First-principles data

ordered Hf0.75Zr0.25O2 (space group I-42m, No. 121)
functional: DFT (PBE)
remark: doubtful: it includes the strain energy of another functional's geometry
heat of formation: -3.44 eV atom⁻¹

MoAl2 (space group P4/mmm, No. 123), +0.75% (001) biaxial strain
functional: EAM (force field)
remark: without LO-TO splitting
highest Γ-point phonon frequency: 251 cm⁻¹

AlB2-type tantalum diboride, +2.25% shear deformation between [11-20] and [1-100]
functional: PET-MAD-S 1.6 (machine-learned potential)
remark: without LO-TO splitting
highest Γ-point phonon frequency: 856 cm⁻¹

rock-salt InSb (space group Fm-3m)
functional: r2SCAN+SOC
bulk modulus: 54 GPa
experiment: InSb (F-43m): bulk modulus 46.6 GPa (293 K)

γ-titanium aluminide (space group P4/mmm, No. 123)
functional: SCAN
electronic density of states near the Fermi level (within about 0.2 eV): 0.755 states/eV per atom
mean Fermi velocity ⟨v_F⟩: 4.196 10⁵ m/s

Ti2ZrC3 (space group I4/mmm, No. 139)
functional: DFT (PBEsol)
out-of-plane (c-axis) ρλ product: 31.57 10⁻¹⁶ Ω m²

ThB6 (space group Pm-3m), +1.6% biaxial strain in the (001) plane, other dimensions held
functional: r2SCAN meta-GGA
remark: without LO-TO splitting
highest Γ-point phonon frequency: 1272 cm⁻¹

FeOF (space group Pmn21), -3.6% biaxial strain in the (001) plane
functional: PET-OMat-S (machine-learned potential)
average volume per atom: 11.3 Å^3/atom

WMoNi3Al7 (space group P312)
functional: EAM (force field)
remark: doubtful: it relaxed to a cell whose proportions differ from the given one's by over 8%; without LO-TO splitting
highest Γ-point phonon frequency: 300 cm⁻¹

rock-salt magnesium selenide, ε_[110] = -0.75%, uniaxial
functional: GW (G₀W₀@PBE)
calculated minimum direct band gap: 3.628 eV
experiment: unstrained MgSe (zinc blende, F-43m): band gap 4.05 eV (300 K)

YAl2 (space group Fd-3m), at 0.5 GPa
functional: r2SCAN meta-GGA
average volume per atom: 20.0 Å^3/atom

ordered Sn2.25Si0.75O4 (space group C222, No. 21)
functional: optB86b-vdW
calculated minimum direct band gap: 1.342 eV

lead hafnate (space group P4mm, No. 99)
functional: rSCAN
average volume per atom: 14.1 Å^3/atom
experiment: PbHfO3 (Pbam): volume 13.97 Å³/atom (diffraction)

ordered Hf0.5Zr0.5O2 (space group Cmmm, No. 65), external pressure of 8 GPa
functional: DFT (PBE)
calculated bandgap energy: 3.84 eV

WMoS4 (space group P-6m2), at 1.5 GPa
functional: DFT-LDA
remark: without LO-TO splitting
highest Γ-point phonon frequency: 476 cm⁻¹

ordered MgS0.5Se0.5 (space group R-3m, No. 166), +2.4% (11-20) biaxial strain
functional: DFT-LDA
remark: without LO-TO splitting
highest Γ-point phonon frequency: 341 cm⁻¹

ordered Ge0.125Si0.875C (space group Pm, No. 6), in the SnSi7C8 lattice
functional: GFN1-xTB (tight binding)
hole eff. mass (directional harmonic avg.): 1.053 mₑ

tin(IV) sulfide (space group I-42d, No. 122)
functional: GW (G₀W₀@PBE)
calculated minimum direct band gap: 2.612 eV
experiment: SnS2 (CdI2 type (C6), P-3m1): smallest direct gap 2.88 eV (direct transition, optical absorption)

ordered Cs0.5Rb0.5I4 (space group Pc, No. 7)
functional: revPBE+D3(BJ)
remark: doubtful: it includes the strain energy of another functional's geometry
heat of formation: -1.10 eV atom⁻¹

Lu3CuS3Te2 (space group P-62m, No. 189)
functional: DFT (PBE)
remark: without LO-TO splitting
highest Γ-point phonon frequency: 351 cm⁻¹

WMoB (space group P3m1, No. 156)
functional: PET-OMat-S (machine-learned potential)
heat of formation: -0.17 eV atom⁻¹

TiSnS4, 2D form, uniaxially strained by +1.5% along a shortest lattice vector
functional: DFT (PBEsol)
valence band maximum below the vacuum level: 6.50 eV

ordered NbAs0.5P0.5 (space group Imm2, No. 44), +1% (100) biaxial strain
functional: DFT (PBEsol)
average volume per atom: 16.5 Å^3/atom

TaCoCuAl (space group P4mm, No. 99)
functional: DFT (PBEsol)
remark: doubtful: it includes the strain energy of another functional's geometry
heat of formation: -0.26 eV atom⁻¹

manganese(II) titanate (space group Imma, No. 74)
functional: DFT-LDA
remark: not the ground state
average volume per atom: 10.0 Å^3/atom
experiment: MnTiO3 (R-3): volume 10.89 Å³/atom (diffraction)

Pt5PdGe2Si (space group Amm2, No. 38), ε_[010] = +3%, uniaxial
functional: DFT (PBEsol)
electronic density of states near the Fermi level (within about 0.2 eV): 0.214 states/eV per atom
E_strained − E_unstrained: 4.955 meV per atom
uniaxial normal stress (compression negative): 3.524 GPa

LiCo2Tl (space group P63/mmc)
functional: DFT (PBE)
remark: doubtful: it includes the strain energy of another functional's geometry
heat of formation: 0.42 eV atom⁻¹

LaPb2TaO6 (space group R-3)
functional: SevenNet-l3i5+D3(BJ) (machine-learned potential)
average volume per atom: 15.5 Å^3/atom

ordered TaAs0.5P0.5 (space group Imm2, No. 44)
functional: PET-OMat-S (machine-learned potential)
bulk modulus: 190 GPa

hexagonal Ge2Bi2Te5 (space group P-3m1), -0.5% biaxial strain in the (0001) plane
functional: HSE06@PBE
calculated bandgap energy: 0.99 eV

HfTi2TaN4 (space group P3m1, No. 156)
functional: DFT (PBEsol)
remark: doubtful: it includes the strain energy of another functional's geometry
heat of formation: -1.96 eV atom⁻¹

Li6MoO6 (space group R-3, No. 148)
functional: r2SCAN meta-GGA
remark: doubtful
electron band mass: 1.70 mₑ